Simulation summary

trigonal cadmium zinc selenide (Cd2ZnSe3) (space group P3m1), Mg_Zn center (site 2 of 2), 1-in-6 replacement | DFT (PBEsol) | lattice constant a 4.194 Å | lattice constant c 20.71 Å | mean distance from the doped site to its 4 nearest neighbours 2.607 Å | change in volume per atom 0.862 %
GeSi4 (space group R3m) | DFT (PBEsol) | lattice constant a 3.880 Å | lattice constant c 47.49 Å
trigonal vanadium molybdenum nitride (VMoN2) (space group P-3m1) | DFT (r2SCAN) | lattice constant a 2.805 Å | lattice constant c 5.469 Å | density 7.795 g/cm³ | mean distance to the nearest neighbour 2.091 Å | shortest distance between two atoms 2.061 Å
hexagonal zinc telluride (space group P63mc), In_Zn center, doped at 1 in 18, biaxially strained by +0.8% in the (0001) plane | DFT (PBE) | lattice constant a 4.395 Å | lattice constant c 7.215 Å | mean distance from the doped site to its 4 nearest neighbours 2.915 Å | change in volume per atom 1.008 %
tetragonal titanium mononitride (TiN) (space group I4/mmm), +0.75% biaxial strain in the (001) plane | DFT (PBEsol) | lattice constant a 2.997 Å | lattice constant c 4.189 Å
trigonal HgZnSeTe (space group P3m1) | DFT (PBEsol) | lattice constant a 4.279 Å | lattice constant c 7.147 Å | density 6.925 g/cm³ | mean distance to the nearest neighbour 2.593 Å | mean distance from Hg to its 4 nearest neighbours 2.727 Å
hafnon (hafnium orthosilicate), Zr_Hf center, 1-in-6 replacement | DFT (PBE) | lattice constant a 6.630 Å | lattice constant c 6.010 Å | mean distance from the doped site to its 8 nearest neighbours 2.213 Å | change in volume per atom 0.346 %
t-zirconium dioxide | DFT (PBEsol) | lattice constant a 3.585 Å | lattice constant c 5.178 Å | density 6.149 g/cm³ | mean distance to the nearest neighbour 2.074 Å | shortest distance between two atoms 2.074 Å; vs experimental value: a = 3.599, c = 5.159 Å (powder X-ray diffraction), density 6.13 g/cm³ (tetragonal)
monoclinic magnesium zinc oxide (MgZn2O3) (space group Cm), Al_Zn center (site 1 of 4), 1-in-12 replacement | DFT (PBEsol) | lattice constant a 11.78 Å | lattice constant b 3.257 Å | lattice constant c 7.660 Å | mean distance from the doped site to its 4 nearest neighbours 1.802 Å | change in volume per atom 0.027 %
triclinic Ga6PNAs3Sb (space group P1), Ge_As center (site 3 of 3), 1-in-12 replacement | DFT (PBE) | lattice constant a 3.926 Å | lattice constant b 7.955 Å | lattice constant c 8.822 Å | mean distance from the doped site to its 4 nearest neighbours 2.416 Å | change in volume per atom -0.038 %
orthorhombic Sb2SSeI2 (space group Pmn21), Si_Sb center (3-fold site), 1-in-8 replacement | PBE+D3(BJ) | lattice constant a 4.039 Å | lattice constant b 8.564 Å | lattice constant c 10.28 Å | mean distance from the doped site to its 3 nearest neighbours 2.288 Å | change in volume per atom -0.611 %
yttrium oxyiodide (YOI), F_O center in a sheet, 1-in-8 replacement | DFT (PBEsol) | lattice constant a 3.891 Å | height between the outermost atoms 5.948 Å | mean distance from the doped site to its 4 nearest neighbours 2.334 Å | change in area per atom -0.053 %